Q: What does MACE-MPA-0 (machine-learned potential) give for Ti₂WHf₂C₅ (R3m) (uniaxially strained by +1.5% along [11̄00])?
A: The V/N is 11 Å³ per atom.

Task: estimate the GGA-PBE result for NiMgO₂ (R3̄m).
Answer: V/N 9 Å³ per atom

Q: What does PBE+D3(BJ) give for GaCu₂Sr (R3̄m)?
A: The V/N is 20 Å³ per atom.
Experiment gives it a volume of 20.96 Å³/atom (diffraction).

Task: estimate the MACE-MPA-0 (machine-learned potential) result for ZnWO4 (P2/c) (-0.5% biaxial strain in the (001) plane).
Answer: V/N 12 Å³ per atom
When unstrained ZnWO4 (P2/c) is measured, the volume is 11.03 Å³/atom (diffraction).

Task: estimate the r2SCAN meta-GGA result for GeSi₂O₆ (C222) (biaxially strained by -0.8% in the (001) plane).
Answer: V/N 14 Å³ per atom

Q: What does EAM (force field) give for AlCuAgPt (Pmmm) (uniaxially strained by +1.2% along [001]) (remark: doubtful: it relaxed to a cell whose proportions differ from the given one's by over 8%)?
A: The V/N is 15 Å³ per atom.

Q: What does GGA-PBEsol give for wurtzite SiGe (P63mc)?
A: The V/N is 21 Å³ per atom.

Task: estimate the DFT-LDA result for In (Fm-3m).
Answer: V/N 25 Å³ per atom
Experimentally, In (I4/mmm) has a volume of 26.02 Å³/atom (diffraction).

Task: estimate the rigid-ion Morse (force field) result for Ti₂CaBaO₆ (Fm3̄m) (biaxially strained by +3% in the (110) plane).
Answer: V/N 13 Å³ per atom

Q: What does PET-OMat-S (machine-learned potential) give for Ag₅Li₃ (P3m1)?
A: The V/N is 17 Å³ per atom.

Q: What does GGA-PBE give for Ag2ClBr (R-3m) (-1.5% biaxial strain in the (0001) plane)?
A: The V/N is 23 Å³ per atom.

Task: estimate the EAM (force field) result for PdPt2Ni (Pmmm) (-1.2% uniaxial strain along [010]).
Answer: V/N 14 Å³ per atom

Q: What does PET-OMat-S (machine-learned potential) give for ordered In₀.₅Al₀.₅N (R3̄m)?
A: The V/N is 11 Å³ per atom.

Task: estimate the PBE+U result for NiCrIn₂O₆ (P2₁/c).
Answer: V/N 11 Å³ per atom

Q: What does rigid-ion Morse (force field) give for Cr₂O₃ (R3̄c) (uniaxially strained by +1.5% along [112̄0])?
A: The V/N is 10 Å³ per atom.
Experiment gives unstrained Cr2O3 (R-3c) a volume of 9.62 Å³/atom (diffraction).

Task: estimate the SCAN result for ordered Ge₀.₁₂₅Sn₀.₈₇₅ (P4̄3m).
Answer: V/N 34 Å³ per atom

Q: What does GGA-PBEsol give for AlAgO₂ (R3̄m)?
A: The V/N is 10 Å³ per atom.
Experiment gives AlAgO2 (P63/mmc) a volume of 11.09 Å³/atom (diffraction).

Q: What does MACE-MPA-0+D3(BJ) (machine-learned potential) give for Zn2HfSnO6 (R3) (at 4 GPa)?
A: The V/N is 11 Å³ per atom.

Q: What does GGA-PBEsol give for CuLuAsI (P3m1)?
A: The V/N is 26 Å³ per atom.

Q: What does GGA-PBE give for ordered Sn₁.₅Ge₁.₅N₄ (C2) (uniaxially strained by -0.5% along [100])?
A: The V/N is 13 Å³ per atom.

Task: estimate the GGA-PBEsol result for zinc-blende InAs (F-43m) (-0.8% biaxial strain in the (001) plane).
Answer: V/N 29 Å³ per atom
As measured, unstrained InAs (F-43m) has a volume of 27.79 Å³/atom (diffraction).

Task: estimate the PET-MAD-S 1.6 (machine-learned potential) result for PbLiN (P4₂/mmc).
Answer: V/N 17 Å³ per atom

Q: What does MACE-MPA-0 (machine-learned potential) give for InGa₂AsSb₂ (I4̄m2)?
A: The V/N is 24 Å³ per atom.

Task: estimate the r2SCAN+rVV10 result for ordered AlP₀.₇₅As₀.₂₅ (Amm2).
Answer: V/N 21 Å³ per atom

Q: What does PET-MAD-S 1.6 (machine-learned potential) give for LiNaAs₂F₁₂ (R3̄m) (pressurized to 6 GPa)?
A: The V/N is 13 Å³ per atom.

Task: estimate the GGA-PBEsol result for Ga₂YLaO₆ (I4̄2m).
Answer: V/N 11 Å³ per atom

Q: What does MACE-MPA-0 (machine-learned potential) give for GaRhLi₂O₄ (P3̄m1)?
A: The V/N is 12 Å³ per atom.

Q: What does TPSS give for zinc-blende GaAs (F-43m)?
A: The V/N is 23 Å³ per atom.
Experimentally, GaAs (F-43m) has a volume of 22.59 Å³/atom (diffraction).

Task: estimate the DFT-LDA result for NaSrHg2 (Fm-3m).
Answer: V/N 25 Å³ per atom

Q: What does GGA-PBEsol give for ZrWO5 (Pm)?
A: The V/N is 14 Å³ per atom.

Task: estimate the GGA-PBEsol result for Ta2S5 (Cmmm).
Answer: V/N 24 Å³ per atom

Q: What does PET-OMat-S (machine-learned potential) give for TiSiC₂ (Cm) (biaxially strained by -1.6% in the (001) plane)?
A: The V/N is 12 Å³ per atom.